{"formula": "rocksalt NaI", "case": "on the r2SCAN+rVV10 structure", "expt.": "band gap = 5.9 eV (at an uncertain temperature)", "xc": "r2SCAN+rVV10 with independent particles and HSE06's gap, where absorption reaches 1 per μm", "calculated optical gap [eV]": 4.80}